Computed values

crystal & space group & case & theory & remark & result & observed \\
\hline
orthorhombic BaYAuTeSe$_{2}$ & Cmcm & - & r²SCAN+rVV10 & - & density 6.80 g/cm³; energy above competing phases 96 meV/atom; cohesive energy 4.67 eV/atom & - \\
orthorhombic Pt$_{2}$InSb & Pmn2$_{1}$ & - & r²SCAN+rVV10 & - & magnetic moment 0.00 μB/atom & - \\
monoclinic KTlBiF$_{6}$ & Pc & (100)-oriented surface & r²SCAN & may be polar & surface energy 0.84 J/m2 & - \\
orthorhombic BaHfAl & Pmmn & - & r²SCAN & the magnetic order is undecided & magnetic moment 0.02 μB/atom & - \\
tetragonal YV$_{5}$Co$_{3}$ & I4/mmm & - & r²SCAN & - & formation energy -0.04 eV/atom & - \\
YNiRuIrPdZn & Cm & - & r²SCAN & - & formation energy -0.47 eV/atom & - \\
orthorhombic VCr$_{2}$C$_{2}$ & Cmcm & spin polarization neglected & r²SCAN & - & formation energy -0.12 eV/atom & - \\
Mn5Co2Al & P4/nmm & - & r²SCAN & - & volume 12.9 Å³/atom & - \\
trigonal Co$_{5}$Al$_{2}$Te$_{3}$ & P-3m1 & - & r²SCAN+rVV10 & the magnetic order is undecided & magnetic moment 0.00 μB/atom & - \\
trigonal InZr$_{3}$F$_{13}$ & P-3m1 & - & r²SCAN+rVV10 & - & formation energy -3.78 eV/atom & - \\
monoclinic GaSnTaO$_{6}$ & P2/c & - & r²SCAN+rVV10 & - & formation energy -2.42 eV/atom & - \\
monoclinic CuHfVO$_{5}$ & C2/m & - & r²SCAN & - & magnetic moment 0.00 μB/atom & - \\
triclinic CrSnSeO$_{4}$ & P1 & - & r²SCAN+U+rVV10 & - & volume 13.6 Å³/atom & - \\
monoclinic Ti$_{2}$Ni$_{3}$Bi$_{3}$ & Cm & - & r²SCAN+rVV10 & - & volume 19.6 Å³/atom & - \\
monoclinic NaSr$_{6}$Ni$_{3}$O$_{12}$ & C2 & - & r²SCAN+U & - & largest atomic moment 1.95 μB; magnetisation 0.12 T & - \\
cubic ZnCo$_{2}$O$_{4}$ & Fd-3m & spin polarization neglected & HSE06 & - & theoretical band gap 4.03 eV & ZnCo2O4 (Fd-3m): band gap = 1.3 eV (film, x-ray photoemission and absorption with optical spectroscopy) \\
monoclinic ZrV$_{2}$S$_{5}$ & P2$_{1}$/m & - & r²SCAN+rVV10 & - & density 3.78 g/cm³; energy above competing phases 56 meV/atom; cohesive energy 5.31 eV/atom; states at Fermi level 0.25 per eV per atom & - \\
Sr3P2Se8 & P1 & - & r²SCAN & - & volume 30.4 Å³/atom & - \\
FeCoAu2 & I4/mmm & - & r²SCAN & the magnetic order is undecided & magnetic moment 1.29 μB/atom & - \\
cubic CuFe$_{5}$O$_{8}$ & F-43m & - & r²SCAN+U & - & magnetic moment 1.07 μB/atom & Cu0.5Fe2.5O4 (alloy, spinel, Fd-3m): saturation moment per atom = 0.723 μB (polycrystal, quenched from 1150 °C) \\
orthorhombic MgCd$_{2}$FeSn$_{2}$O$_{8}$ & Pmc2$_{1}$ & - & r²SCAN+U & - & magnetic moment 0.00 μB/atom & - \\
monoclinic V$_{3}$As$_{2}$Se$_{3}$ & P2$_{1}$/m & - & HSE06+D3 & the magnetic order is undecided & magnetic moment 0.00 μB/atom & - \\
Cs4TiO4 & P-421c & - & r²SCAN+U & - & magnetic moment 0.00 μB/atom & - \\
orthorhombic Ba$_{2}$Sr$_{3}$(BO$_{3}$)$_{3}$Cl & Pnma & - & r²SCAN & - & magnetic moment 0.00 μB/atom & - \\